Computed values

With PBEsol+SOC, we obtain for NaCl-type gallium nitride (-1% uniaxial strain along [001]) a calculated minimum vertical band gap of 2.728 eV. Measurements on unstrained GaN (P63mc) find a band gap of 3.4 eV (bulk).

With PET-OMat-S (machine-learned potential), we obtain for Pb$_{4}$CdSTe$_{4}$ (R$\bar{3}$m) a G$_{H}$ of 13.49 GPa, a Hill Young's modulus E$_{H}$ of 36.42 GPa, a stiffness matrix element C11 of 56.73 GPa, a stiffness matrix element C12 of 34.59 GPa, a stiffness matrix element C13 of 30.63 GPa and a stiffness matrix element C33 of 59.74 GPa.

Calculations on aluminum vanadate (AlVO$_{4}$) (C2/m) with PBEsol (remark: doubtful) yield an electron effective mass of 2.16 m₀.

With PBEsol, we obtain for AgCuAl$_{4}$ (P4/mmm) (on the lattice of AgCuGa4) an electronic DOS in a window of about ±0.2 eV centered on the Fermi energy of 0.256 states/eV per atom.

Calculations on ZrAgGa$_{2}$ (P4/mmm) with vdW-DF-cx (remark: doubtful: it includes the strain energy of another functional's geometry) yield a formation energy of -0.44 eV per atom.

Calculations on tetradymite-type Bi2Te2Se (R-3m) with evGW@r²SCAN yield a calculated band gap E$_{g}$ of 0.69 eV. Experiment gives it a band gap of 0.28 eV (kawazulite, rhombohedral tetradymite-type, 295 K, infrared transmission).

Calculations on ordered ScAl$_{0.5}$In$_{0.5}$ (Fm$\bar{3}$m) with SevenNet-0 (machine-learned potential) (remark: without LO-TO splitting) yield a top zone-centre optical mode of 164 cm-1.

With HSE06, we obtain for MgZr$_{3}$N (Pmmm) (-2.4% uniaxial strain along [100]) (remark: without LO-TO splitting) a top zone-centre optical mode of 617 cm-1.

With SevenNet-0 (machine-learned potential), we obtain for Mg3NSb (Pm-3m) a cell volume per atom of 16.8 Å^3/atom.

With HSE06, we obtain for HfSn$_{2}$PtS$_{8}$ (C2/m) a shortest bond length from Sn to its first coordination sphere of 2.550 angstrom and a longest Sn bond length in the first coordination shell of 2.585 angstrom.

Calculations on In$_{4}$AuSb$_{2}$As$_{3}$ (Imm2) with r²SCAN+D3(BJ) (remark: doubtful: it includes the strain energy of another functional's geometry) yield a formation energy of -0.14 eV per atom.

With PBEsol, we obtain for ordered Mg$_{3}$Al$_{0.5}$In$_{0.5}$ (P4/mmm) an electronic DOS in a window of about ±0.2 eV centered on the Fermi energy of 0.425 states/eV per atom.

With PET-OMAD-S (machine-learned potential), we obtain for KTaO3 (Pm-3m) (-1% uniaxial strain along [111]) (remark: without LO-TO splitting) a top zone-centre optical mode of 535 cm-1. In the lab, unstrained KTaO3 (cubic perovskite, Pm-3m) shows a highest zone-centre phonon of 838 cm⁻¹ (295 K, infrared reflectance).

Calculations on magnesium tungstate (MgWO$_{4}$) (I4$_{1}$/a) with r2SCAN yield an electron effective mass of 1.40 m₀.

With WC, we obtain for ScGa$_{2}$AlN$_{4}$ (Amm2) a cell volume per atom of 12.1 Å^3/atom.

With r2SCAN, we obtain for Ag$_{3}$AuSe$_{2}$ (R$\bar{3}$c) a theoretical density of 8.575 g/cm3, an average nearest-neighbor distance of 2.624 angstrom, a lattice parameter along the a axis of 7.372 angstrom, a cell parameter along the c axis of 16.75 angstrom and an avg. NN distance at the Ag site (6 neighbors) of 2.844 angstrom. Measurements on Ag3AuSe2 (fischesserite, I4132) find a density of 9.05 g/cm³ (calculated from X-ray cell).